Calculations on ReTaB [Cmcm, orthorhombic] with PBE yield an incompressibility of 313 GPa.

With r2SCAN, we obtain for TiZr2NS2 [P63/mmc, hexagonal] an incompressibility of 168 GPa.

Calculations on SrSb2 [P21/m, monoclinic] with r²SCAN+rVV10 yield an incompressibility of 37 GPa.

With r²SCAN+rVV10, we obtain for HgTl2Te2 [P21/c, monoclinic] an incompressibility of 17 GPa.

Calculations on V2CsO5 [P21/m, monoclinic] with r2SCAN yield an incompressibility of 39 GPa.

Calculations on AlBP2O8 [C2, monoclinic] with r2SCAN yield an incompressibility of 33 GPa.

Calculations on Fe2YGeSi [I4mm, tetragonal] with r2SCAN yield an incompressibility of 120 GPa.

With r2SCAN, we obtain for CsCl-type IrY an incompressibility of 137 GPa.

With r2SCAN, we obtain for B2 InLa an incompressibility of 52 GPa.

With r2SCAN, we obtain for CsCl-type AgLa an incompressibility of 55 GPa. When AgLa (Pm-3m) is measured, the bulk modulus is 48.9 GPa (270 K, from measured elastic constants).

Calculations on PbTl2O2 [Pnma, orthorhombic] with r²SCAN+rVV10 yield an incompressibility of 24 GPa.

Calculations on BaZnBO3F [P-6, hexagonal] with r2SCAN yield an incompressibility of 92 GPa.

With r2SCAN, we obtain for CuPt-ordered InSb0.5As0.5 [R3m, rhombohedral] an incompressibility of 49 GPa.

With r²SCAN+rVV10, we obtain for TlInSnTe4 [I-4] an incompressibility of 16 GPa.

With r2SCAN, we obtain for VScO4 [P2/c, monoclinic] an incompressibility of 158 GPa. When VScO4 (zircon, I41/amd) is measured, the bulk modulus is 178 GPa (300 K, high-pressure powder XRD).

Calculations on Y2Se3 [Fddd, orthorhombic] with PBE yield an incompressibility of 40 GPa.